DFT results

AlCdInTe4 (I-4) by HSE06+D3 -> average volume per atom 31.9 Å3/atom
wakefieldite (O4VY) by r2SCAN+U -> average volume per atom 13.3 Å3/atom; vs experiment: volume 13.28 Å³/atom (diffraction)
CsCuHfTe3 (Cmcm) by DFT (r2SCAN) -> B_0 28 GPa
InGeTe3 (R-3) by PBEsol, of the electrons alone, at long wavelengths -> n 4.036, Δn 0.637
clinopyroxene CaGe2MnO6(11-1) slab by r2SCAN+U -> surface formation energy 0.93 J/m²
CaN2Zr (R-3m) by r2SCANh -> theoretical electronic band gap 1.41 eV
Sc4Rh7Ge6 (Im-3m) by DFT (r2SCAN) -> magnetic moment per atom 0.00 μB/atom
Cd2CuGaTe4 (I-4) by r2SCAN+rVV10 -> formation energy per atom -0.41 eV/atom
GeS4Sr2 (P21/m) by DFT (r2SCAN) -> shear modulus of elasticity 15 GPa, Young modulus 39 GPa
Ge4Rh6Zr (P-6m2) by DFT (r2SCAN) -> r2SCAN electron-phonon resistivity at 300 K in the lowest-resistivity direction, including any SOC correction 34.15 micro-ohm cm
MgTe (F-43m), temperature: 300 by DFT (PBEsol) -> lattice thermal conductivity along the most conductive direction at 300 K from the Boltzmann transport equation with PBEsol 10.73 W/(m·K), average lattice thermal conductivity of the isotopically pure crystal at 300 K (BTE, PBEsol) 11.07 W/(m·K), four-phonon scattering fraction for heat-carrying phonons at 300 K (BTE, PBEsol) 20.8 %, phonon mean free path at 50% cumulative lattice thermal conductivity at 300 K (BTE, PBEsol) 174.0 nm, a-axis lattice thermal conductivity at 300 K (BTE, PBEsol) 10.73 W/(m·K), lattice thermal conductivity along the b axis at 300 K from the Boltzmann transport equation with PBEsol 10.73 W/(m·K)
Ti2ZnN (P63/mmc) by DFT (PBEsol) -> B_0 153 GPa
AuLaTl2 (I4/mmm) by linear response in r2SCAN -> EPC constant λ 0.81
CaGePd (Imm2) by r2SCAN, with independent particles -> optical constant k of the film at 365 nm 2.21, refractive index n of the film at 365 nm 2.01
InTe (R3m) by an optimally tuned hybrid (PBE-based) -> tuned fraction of short-range exact exchange 27.1 %, Wannier spread Ω of the orbital used for tuning 3.81 Å²
InO4V (Cmcm) by hybrid DFT (HSE06) (remark: without LO-TO splitting) -> highest Γ-point phonon frequency 978 cm⁻¹; vs experiment: highest zone-centre phonon 918 cm⁻¹ (Raman)
ScSb3Te6 (R-3m) by HSE06, with r2SCAN's spin-orbit correction -> theoretical absorber energy bandgap (E_g) in the photodiode 0.91 eV
BS3Y4(201) slab (Cmmm) by DFT (r2SCAN) -> workfunction 2.83 eV
Er3AsS2 (P-3m1) by DFT (r2SCAN) (remark: 4f levels left out) -> theoretical electronic band gap 0.00 eV
GdCuO2 (R-3m) by r2SCAN+U (remark: without scattering by spins) -> lattice thermal conductivity along the a axis at 300 K from the Boltzmann transport equation with r2SCAN+U 17.85 W/(m·K), r2SCAN+U phonon thermal conductivity in the b direction at 300 K from the Boltzmann transport equation 17.85 W/(m·K), κ_ph ∥ c (300 K, BTE, r2SCAN with Hubbard U) 18.39 W/(m·K), maximum directional κ_L at 300 K from the r2SCAN+U phonon Boltzmann transport equation 18.39 W/(m·K), average lattice thermal conductivity of the isotopically pure crystal at 300 K (BTE, r2SCAN+U) 18.39 W/(m·K)
ordered Ti2Ga2.5Al0.5(121) slab (P4/m) by DFT (r2SCAN) -> surface formation energy 1.57 J/m²
As2S3 (Pnma) by HSE06+D3 -> theoretical electronic band gap 1.78 eV; vs experiment: As2S3 (amorphous): optical gap 2.3 eV (approximate one-photon absorption edge)
CdSe (P3221) by r2SCAN+D3 -> band strength A of the most intense infrared absorption 113 km/mol per formula unit, ΣI_IR/V (all modes) 9.04 km/mol per Å³, IR intensity ratio I_max/ΣI 26 %, maximum phonon frequency ω_max at the Gamma point (no NAC) 203 cm⁻¹
ordered PdSe0.5S0.5 (P-4m2) by r2SCAN+rVV10 -> average volume per atom 20.0 Å3/atom